Computed values

When TaNO (P21/c) is measured, a = 4.967, b = 5.035, c = 5.183 Å (baddeleyite (monoclinic), 300 K, powder XRD, on the paper's own axes). PBE gives beta-TaNO a lattice constant a of 5.010 Å, a lattice constant b of 5.068 Å, a lattice constant c of 5.224 Å, a density of 10.72 g/cm³, a mean distance to the nearest neighbour of 2.039 Å and a β of the conventional cell of 99.78 °. PBE gives In2AsSb in P-4m2 a lattice constant a of 4.531 Å and a lattice constant c of 6.436 Å. PBE gives Zn4La2C2AsP in P4mm a lattice constant a of 4.011 Å, a lattice constant c of 5.893 Å, a density of 5.861 g/cm³, a mean distance to the nearest neighbour of 2.300 Å, a mean distance from P to its 8 nearest neighbours of 2.875 Å and a mean distance from As to its 8 nearest neighbours of 2.889 Å. PBE predicts that CdHgSTe in Pmm2 has a lattice constant a of 4.465 Å, a lattice constant b of 4.474 Å and a lattice constant c of 12.49 Å. PBE predicts that TaWGe2Si2 in C2/m has a lattice constant a of 8.854 Å, a lattice constant b of 3.319 Å, a lattice constant c of 6.630 Å, a density of 10.41 g/cm³, a mean distance to the nearest neighbour of 2.703 Å and a β of the conventional cell of 112.0 °. Measurements on FeSb2 (Pnnm) find a = 5.82, b = 6.52, c = 3.19 Å (marcasite, single crystal, on the paper's own axes) and a density of 8.27 g/cm³ (marcasite, from X-ray cell). PBEsol gives iron diantimonide in Pnnm a lattice constant a of 5.774 Å, a lattice constant b of 6.428 Å, a lattice constant c of 3.119 Å, a density of 8.588 g/cm³, a mean distance to the nearest neighbour of 2.525 Å and a shortest distance between two atoms of 2.525 Å. PBE gives substitutional Ge on the Al site (site 1 of 2) in scandium trialuminide in P4/mmm (under -1.5% of biaxial strain in the (001) plane, 8.33% Ge) a lattice constant a of 4.044 Å, a lattice constant c of 4.166 Å, a mean distance from the doped site to its 12 nearest neighbours of 2.896 Å and a change in volume per atom of 0.822 %. PBE predicts that substitutional Sb on the Mo site in a sheet of molybdenum disulphide (1 in 12) has a lattice constant a of 3.246 Å, a height between the outermost atoms of 3.126 Å, a mean distance from the doped site to its 6 nearest neighbours of 2.590 Å and a change in area per atom of 3.914 %. PBE predicts that substitutional Fe on the Co site in CoPtSi4 in R-3m (1 in 4) has a lattice constant a of 3.903 Å, a lattice constant c of 19.79 Å, a mean distance from the doped site to its 8 nearest neighbours of 2.329 Å and a change in volume per atom of 0.087 %. PBEsol predicts that Cu substituting for Li in AuLiGa in F-43m (25% Cu) has a lattice constant a of 5.984 Å, a mean distance from the doped site to its 4 nearest neighbours of 2.574 Å and a change in volume per atom of -1.274 %. PBEsol predicts that substitutional Bi on the Pb site (8-fold site) in alpha-lead orthovanadate (1 in 6) has a lattice constant a of 9.304 Å, a lattice constant b of 6.206 Å, a lattice constant c of 7.393 Å, a mean distance from the doped site to its 8 nearest neighbours of 2.553 Å and a change in volume per atom of -1.422 %. In experiments on TiPt (Pmma), a = 4.59 Å (powder, X-ray diffraction, on the paper's own axes). PBEsol gives B19 TiPt in Pmma a lattice constant a of 4.569 Å, a lattice constant b of 2.740 Å, a lattice constant c of 4.821 Å, a density of 13.37 g/cm³, a mean distance to the nearest neighbour of 2.723 Å and a shortest distance between two atoms of 2.723 Å. PBEsol predicts that TiSiC2 in P3m1 has a lattice constant a of 6.350 Å and a lattice constant c of 15.89 Å. In the lab, PdSi (Pnma) shows a = 5.599, b = 3.381, c = 6.133 Å (diffraction, on the paper's own axes) and a density of 7.76 g/cm³ (MnP type). PBEsol predicts that MnP-type PdSi in Pnma has a lattice constant a of 5.544 Å, a lattice constant b of 3.447 Å, a lattice constant c of 6.087 Å, a density of 7.680 g/cm³, a mean distance to the nearest neighbour of 2.431 Å and a shortest distance between two atoms of 2.431 Å. PBE+D3(BJ) gives substitutional P on the Se site in 1T-platinum diselenide in P-3m1 (under +1.6% of biaxial strain in the (0001) plane, 1 in 18) a lattice constant a of 3.832 Å, a lattice constant c of 4.684 Å, a mean distance from the doped site to its 3 nearest neighbours of 2.421 Å and a change in volume per atom of -0.662 %. PBE predicts that HfTaSi in Fmmm has a lattice constant a of 5.159 Å, a lattice constant b of 8.824 Å, a lattice constant c of 9.123 Å, a density of 12.39 g/cm³, a mean distance to the nearest neighbour of 2.668 Å and a shortest distance between two atoms of 2.580 Å.